DFT results

Experiment gives BN (hexagonal (h-BN), P63/mmc) a smallest direct gap of 6.45 eV (film, doped, 300 K, photocurrent excitation spectroscopy). We ran PBE0@PBE on a (110) slab of c-BN (d_slab = 3.8 Å) and found that its theoretical min. direct gap is 2.872 eV.